Computed values

When AlGa2N3 (space group P3m1, trigonal) is calculated with PET-MAD-S 1.6 (machine-learned potential), the bulk modulus B_0 is 195 GPa.
When Ga5BAs6 (space group P3m1, trigonal) is calculated with GFN1-xTB (tight binding), the bulk modulus B_0 is 66 GPa.
We ran vdW-DF-C09 on Bi2NiAu (space group P-3m1, trigonal) and found that its bulk modulus B_0 is 94 GPa.
We ran MACE-MPA-0+D3(BJ) (machine-learned potential) on ScGa3O6 (space group R-3, rhombohedral) and found that its bulk modulus B_0 is 195 GPa.
We ran PET-OMat-S (machine-learned potential) on VTi3Si8 (space group Amm2, orthorhombic) and found that its bulk modulus B_0 is 136 GPa.
We ran DFT (PBEsol) on PbFeRu2 (space group Fm-3m, cubic) and found that its bulk modulus B_0 is 208 GPa.
When fluorite-type SnO2 (space group Fm-3m) is calculated with DFT (r2SCAN), the bulk modulus B_0 is 226 GPa. When SnO2 (P42/mnm) is measured, the bulk modulus is 212.3 GPa (single crystal, 298 K, ultrasonic pulse superposition).
When InBi (space group Pmmn) is calculated with DFT (r2SCAN), the bulk modulus B_0 is 47 GPa.
When C4Si (space group R-3m, rhombohedral) is calculated with DFT (PBEsol), the bulk modulus B_0 is 301 GPa.
When Al3As2Sb (space group Imm2, orthorhombic) is calculated with DFT (PBEsol), the bulk modulus B_0 is 65 GPa.
We ran MACE-MPA-0 (machine-learned potential) on ordered SrHf0.5Ti0.5O3 (space group P4/m, tetragonal) and found that its bulk modulus B_0 is 163 GPa.
When Na2Li2OI2 (space group I4/mmm) is calculated with SevenNet-0 (machine-learned potential), the bulk modulus B_0 is 21 GPa.
When GaAl2YO6 (space group R3, rhombohedral) is calculated with SevenNet-l3i5 (machine-learned potential), the bulk modulus B_0 is 172 GPa.
We ran MACE-MPA-0 (machine-learned potential) on CaC6 (space group Pm-3m, cubic) and found that its bulk modulus B_0 is 271 GPa. As measured, CaC6 (rhombohedral, R-3m) has a bulk modulus of 119 GPa (300 K, synchrotron x-ray diffraction in diamond-anvil cell).
We ran DFT (PBE) on Bi2O2Te (space group I4/mmm, tetragonal) and found that its bulk modulus B_0 is 71 GPa.
When ordered W0.5Mo0.5S2 (space group P-6m2, hexagonal) is calculated with rev-vdW-DF2, the bulk modulus B_0 is 59 GPa.